Within rev-vdW-DF2, TaW3 in No. 71 is found to have a heat of formation of -0.09 eV/atom.

Within r2SCAN+D3(BJ), antiferroelectric KCN (sheared by +6.75% between the [001] and [100] axes) is found to have a wavenumber of the lowest-lying optical phonon at the Brillouin zone centre (negative if imaginary) of 52.21 cm^-1, a mean clamped-ion dielectric constant of 2.049 and a n∞ (orientational average) of 1.431. In the lab, unstrained KCN (Fm-3m) shows a refractive index of 1.41 (single crystal, at 589 nm, 298 K).

Within PET-MAD-S 1.6 (machine-learned potential), CsScS2 in R-3m is found to have a second-order elastic constant C44 of 26.29 GPa, a Poisson's ratio (Hill) of 0.257, a polycrystalline P-wave velocity of 4.766 km/s, a transverse sound velocity vt of the polycrystalline aggregate of 2.726 km/s and an elastic Debye temperature θD of 304.6 K.

Within DFT (LDA), ordered Mg0.2Zn0.8Se in No. 119 (-4.5% biaxial strain parallel to (001), zero out-of-plane strain) is found to have a strain energy of 47.86 meV/atom and a mean in-plane normal stress in the tension-positive convention of -8.402 GPa.

Within r2SCAN+SOC, AgCuSn2 in No. 123 is found to have an electronic DOS in a window of about ±0.2 eV centered on the Fermi energy of 0.314 states/eV per atom and a mean carrier speed at the Fermi energy of 10.03 10⁵ m/s.

Within MACE-MPA-0 (machine-learned potential), Ta3Al5 in Fmm2 is found to have a heat of formation of -0.14 eV/atom.

hcp Al (uniaxial strain ε = +0.8% along [0001]) was studied in DFT-PBEsol, where its electronic DOS in a window of about ±0.2 eV centered on the Fermi energy equals 0.412 states/eV per atom, its mean carrier speed at the Fermi energy equals 15.12 10⁵ m/s, its strain energy equals 0.657 meV/atom and its uniaxial stress σ (positive in tension) equals 1.035 GPa.

hexagonal Co3N (uniaxial strain ε = +0.75% along [0001]) was studied in DFT-r2SCAN, where its electronic DOS in a window of about ±0.2 eV centered on the Fermi energy equals 0.942 states/eV per atom, its spin polarization P close to the Fermi level equals -70.27 %, its maximum local spin moment equals 1.315 μ_B, its strain energy equals 0.340 meV/atom and its uniaxial stress σ (positive in tension) equals 1.427 GPa.

Within B3LYP, ordered Mg0.5Zn0.5O in No. 123 (uniaxial ε_[110] = +3%, ε⊥ = 0) is found to have a calculated Eg (direct) of 4.732 eV. Experimentally, Mg0.5Zn0.5O (alloy, P63mc) has a band gap of 4.5 eV (film).

chalcopyrite MgSiAs2 in No. 122 (at a pressure of 2 GPa) was studied in DFT-r2SCAN, where its unit cell dimension a equals 5.875 Å, its unit cell dimension c equals 10.53 Å, its density ρ equals 3.695 g/cc, its mean nearest-neighbour distance equals 2.402 Å, its smallest first-neighbour distance of silicon equals 2.340 Å and its longest Si bond length in the first coordination shell equals 2.340 Å. When MgSiAs2 (I-42d) at ambient pressure is measured, a = 5.908, c = 10.6 Å.

Within DFT (LDA), Rb2MnI4 in No. 139 (-0.75% equibiaxial strain in (001)) is found to have a calculated band gap of 1.97 eV.

AuCuF6 in No. 148 was studied in HISS, where its calculated band gap equals 1.10 eV.

Rb2MgI2Cl2 in I4/mmm was studied in MACE-MPA-0 (machine-learned potential), where its compression modulus equals 13 GPa.

Within SevenNet-0 (machine-learned potential), Y3RuAu2 in No. 123 is found to have a heat of formation of -0.73 eV/atom.

Within AK13, CsCaScF6 in P-6 is found to have a mean clamped-ion dielectric constant of 2.519, a n∞ (orientational average) of 1.587 and an optical birefringence (extraordinary minus ordinary) of 0.083.

CaIn2O4 in No. 11 was studied in DFT-PBEsol, where its atomic volume equals 14.1 Å³/atom.

Within BEEF-vdW, AlSBr in No. 12 (remark: without LO-TO splitting) is found to have a highest phonon wavenumber at q = 0 (without LO–TO splitting) of 493 cm^-1.

Rb4H4TeS3 in Cm was studied in DFT-PBEsol, where its atomic volume equals 24.6 Å³/atom.

Ti3Rh in No. 223 was studied in vdW-DF-C09, where its electronic DOS in a window of about ±0.2 eV centered on the Fermi energy equals 1.465 states/eV per atom.

NbB3 in R-3m (on the lattice of MoB3) was studied in DFT-HSE06, where its wavenumber of the lowest-lying optical phonon at the Brillouin zone centre (negative if imaginary) equals 239.8 cm^-1.

Sr2AlNbO6 in P4/mmm was studied in r2SCAN+rVV10, where its heat of formation equals -3.30 eV/atom.

Sr2Y2CuAgSe6 in No. 38 was studied in MACE-MPA-0 (machine-learned potential), where its VRH shear modulus G equals 17.64 GPa, its Young's modulus (Voigt–Reuss–Hill average) equals 46.44 GPa, its Poisson's ratio (Hill) equals 0.316, its polycrystalline P-wave velocity equals 3.477 km/s, its transverse sound velocity vt of the polycrystalline aggregate equals 1.804 km/s and its elastic Debye temperature θD equals 204.3 K.

Within DFT-PBEsol, Ta2BeNb3 in No. 166 is found to have a heat of formation of 0.16 eV/atom.

Within DFT (LDA), ordered NaGa0.5Al0.5O2 in No. 82 is found to have a wavenumber of the lowest-lying optical phonon at the Brillouin zone centre (negative if imaginary) of 156.8 cm^-1.